formula  symmetry  case  measured  theory  remark  result
intermetallic FePd₂Pt  Pmmm  -  -  AM05  -  net spin moment 0.98 μB per atom
niobium molybdenum rhenium sulfide (NbMo₂ReS₈)  P3m1  under biaxial strain of -3% in the (0001) plane  -  r²SCAN+rVV10  -  calculated VBM–CBM gap 0.00 eV
cubic lead(II) titanate  -  -  PbTiO3 (tetragonal perovskite, P4mm): Poisson's ratio = 0.2; PbTiO3 (P4mm): Debye temperature = 337 K (polycrystal, calorimetric, specific heat)  PBEsol  -  Voigt-Reuss-Hill Poisson ratio ν_VRH 0.276; isotropic aggregate V_P 6.296 km/s; polycrystalline transverse sound velocity 3.505 km/s; Debye temperature derived from elastic moduli 505.3 K
intermetallic ReRh₃  P6₃/mmc  -  -  PBE  -  V/N 14.1 Å3/atom
molybdenum antimonide (MoSb)  P6̄m2  -  -  LDA  without LO-TO splitting  highest optical phonon frequency at Γ 258 cm⁻¹
CNZr₂  R3̄m  under biaxial strain of +1% in the (0001) plane  -  PET-MAD-S 1.6 (machine-learned potential)  -  V/N 12.8 Å3/atom
In₂NOTi₄  P3̄m1  -  -  r2SCAN  -  total DOS at the Fermi energy 0.620 states/eV per atom
niobium(III) nitride (NbN)  P6₃/mmc  at the lattice parameters of HfN  -  PBE  doubtful  Fermi velocity averaged over the Fermi surface 4.805 10⁵ m/s
BaTaTe3  P63/mmc  -  -  PBE  -  V/N 33.3 Å3/atom
Ga₄NP₃  P4̄3m  -  -  PBEsol  -  calculated VBM–CBM gap 0.00 eV
gallium aluminum nitride (GaAl₂N₃)  Cm  under biaxial strain of +0.75% in the (010) plane  -  PBEsol  -  reciprocal of the direction-averaged inverse hole effective mass 0.661 m_0; elastic strain energy 1.435 meV per atom; direction-averaged in-plane stress σ_ip (positive for tension) 2.970 GPa
cubic dimagnesium germanide  -  -  band gap = 0.55 eV (cubic)  r2SCAN  -  calculated VBM–CBM gap 0.44 eV